compound & space group & case & functional & result & lab value \\
\hline
B27 TiSi & - & -1.5% uniaxial strain along [100] & PET-MAD-S 1.6 (machine-learned potential) & energy difference ΔE with respect to the unstrained lattice 1.737 meV atom⁻¹; stress along the uniaxial loading direction (positive for tension) -2.458 GPa & - \\
TiO$_{2}$ & P6$_{2}$22 & - & PBE & cell volume per atom 20.2 Å³ per atom & TiO2 (P42/mnm): volume = 10.41 Å³/atom (diffraction) \\